Simulation summary

MoPt2-type VNi₂ was studied in HSE, where its electronic density of states near the Fermi level (within about 0.2 eV) equals 0.601 states/eV per atom and its ⟨v_F⟩ equals 5.011 10⁵ m/s.
barium ruthenium trioxide in No. 186 ((10-10)-plane biaxial strain: +3%) was studied in PET-MAD-S 1.6 (machine-learned potential), where its cell volume per atom equals 15.3 Å^3/atom. In the lab, unstrained BaRuO3 (R-3m) shows a volume of 13.78 Å³/atom (diffraction).
Within HSE, CoCuSn in I4mm (at 8 GPa) is found to have a magnetization M of 0.51 μB/atom.
Within DFT-LDA, 4Hb-tantalum disulphide ((0001)-plane biaxial strain: +1%) is found to have an electronic density of states near the Fermi level (within about 0.4 eV) of 0.542 states/eV per atom.